Ca3CdCl12Rb4 (No. 229)
functional: HSE06@PBE
theoretical smallest direct gap: 6.216 eV

O6PbSrTi2 (No. 123), +1.5% (001) biaxial strain
functional: DFT (PBEsol)
lowest optical phonon frequency at Γ (imaginary shown as negative): -186.9 cm^-1

Mo3S2Se6W (No. 8), -3% (100) biaxial strain
functional: PET-MAD-S 1.6+D3(BJ) (machine-learned potential)
total energy per atom referenced to zero strain: 26.40 meV per atom
average of the two in-plane principal stresses (tension taken as positive): -7.073 GPa

matlockite ClFPb, -0.75% (001) biaxial strain
functional: DFT (PBEsol)
remark: without LO-TO splitting
maximum zone-center phonon frequency (no LO-TO splitting): 287 cm^-1

arsenic(III) telluride (As2Te3) (No. 12), +1.6% [100] uniaxial strain
functional: PBE+D3(BJ)
lowest optical phonon frequency at Γ (imaginary shown as negative): 46.57 cm^-1

tetragonal rutile vanadium(IV) oxide, treated as non-magnetic
functional: DFT (LDA)
remark: doubtful: it includes the strain energy of another functional's geometry
energy difference E − EFM (reference initialized as FM): 21.06 meV per V atom

CuPt-ordered GaInSb2
functional: PET-OMAD-S (machine-learned potential)
energy relative to the P-4m2 ordering: 6.159 meV per atom

NiAs-type AlAs (P63/mmc)
functional: CHGNet 0.3.0 (machine-learned potential)
energy relative to zinc blende: 210.9 meV per atom

Ge2Se3Sn4Te3 (No. 156)
functional: DFT (PBEsol)
formation energy per atom: -0.29 eV atom⁻¹

hexagonal BaTiO3 (P63/mmc), -2% uniaxial strain along [1-100]
functional: DFT (r2SCAN)
volume per atom: 13.1 Å^3/atom
experiment: unstrained BaTiO3 (P63/mmc): volume = 13.21 Å³/atom (296 K, diffraction)

wurtzite GaP (P63mc), -2% biaxial strain in the (10-10) plane
functional: DFT (PBEsol)
lowest optical phonon frequency at Γ (imaginary shown as negative): 68.39 cm^-1

F10Mn2Sr (No. 7)
functional: PBE+U
a-axis lattice constant: 5.783 angstrom
lattice parameter b: 10.69 angstrom
cell length c: 7.313 angstrom
angle β between the conventional lattice vectors a and c: 109.0 degrees